rev-vdW-DF2 predicts that Ti2NiCu (space group P21/m) (remark: doubtful: it includes the strain energy of another functional's geometry) has an energy of formation of -0.2 eV per atom.
TPSS gives rhombohedral B₂NAs (space group No. 160) (remark: doubtful: it includes the strain energy of another functional's geometry) an energy of formation of 0.2 eV per atom.
DFT-PBE predicts that cubic AlInO₃ (space group No. 221) has an energy of formation of -1.8 eV per atom.
optB88-vdW gives trigonal zirconium ditelluride (space group No. 164) (remark: doubtful: it includes the strain energy of another functional's geometry) an energy of formation of -0.9 eV per atom. In experiments on it, the formation enthalpy is -294.1 kJ/mol (powder, 298.15 K, fluorine combustion calorimetry).
SevenNet-0 (machine-learned potential) gives orthorhombic Ga₂La₂P₂SbAs (space group No. 25) an energy of formation of -0.5 eV per atom.
SevenNet-0 (machine-learned potential) gives tetragonal AlPt₂YP (space group No. 129) an energy of formation of -1.0 eV per atom.
DFT-PBEsol predicts that rhombohedral AlB₂P₃ (space group No. 155) (remark: doubtful: it includes the strain energy of another functional's geometry) has an energy of formation of 0.2 eV per atom.
DFT-PBE predicts that tetragonal cesium tetrabromopalladate(II) (space group No. 123) has an energy of formation of -1.3 eV per atom.